Calculated properties

* beta-InSe [P63/mmc]: DD-PBE0 calculated widest band gap in the vicinity of the Fermi level 1.266 eV, calculated gap between the highest occupied and lowest unoccupied levels 1.266 eV; vs lab value: band gap 1.34 eV (12 K, photoluminescence)
* Sc3Ir2CoSn3 [P-62m], Zr substituting for Sc, 1 in 9: PBEsol+DMFT largest screened d-shell local moment in the paramagnetic phase 0.378 μ_B, largest instantaneous d-shell magnetic moment 1.399 μ_B